Computed values

| formula | symmetry | case | method | remark | static dielectric constant κ | observed |
|---|---|---|---|---|---|---|
| chalcopyrite zinc silicon nitride | - | -1.2% equibiaxial strain in (001) | PBEsol | - | 9.3 | - |
| Y₆WO₁₂ | R3̄, No. 148 | +3% equibiaxial strain in (112̄0) | r²SCAN | - | 27.1 | - |
| Be₃MgS₂Se₂ | R3m, No. 160 | - | PBEsol | - | 8.2 | - |
| barium metasilicate | P2₁2₁2₁, No. 19 | - | r²SCAN | - | 12.3 | static permittivity = 11.1 (polycrystal, 92.4% dense, Hakki-Coleman resonator) |
| RaSrMgMoO6 | F-43m | - | PBEsol | doubtful: two programs disagree under PBEsol | 35.2 | - |
| K₃RbZnAs₂ | R3m, No. 160 | - | PBEsol | doubtful | 8.8 | - |
| cotunnite HfO2 | Pnma | -3% uniaxial strain along [010] | r²SCAN | - | 25.2 | unstrained HfO2 (phase not stated): static permittivity = 25 (298 K) |
| Ca4Bi2O | I4/mmm | +3% shear strain between [100] and [001] | r²SCAN | - | 33.5 | - |
| Zn₄Se₂STe | Cm, No. 8 | - | PBEsol | doubtful | 10.4 | - |
| Cs₂SeS₂ | Cmc2₁, No. 36 | - | PBEsol | doubtful | 8.4 | - |
| RbTlSiSe3 | P1 | - | r²SCAN | - | 11.3 | - |
| FrYO2 | P63/mmc | - | PBEsol | - | 19.8 | - |
| zinc fluorotitanate | Fm3̄m, No. 225 | +1.5% equibiaxial strain in (001) | r²SCAN | - | 8.7 | - |
| Ba2ScSbO6 | Fm-3m | +2.25% biaxial strain in the (001) plane | N12 | - | 28.2 | unstrained Ba2ScSbO6 (tetragonal): static permittivity = 24.3 (at 1 MHz) |
| SrZrSeO₆ | P312, No. 149 | - | PBEsol | - | 14.5 | - |
| Au₄SnSiS₆ | Cm, No. 8 | - | PBEsol | doubtful | 8.6 | - |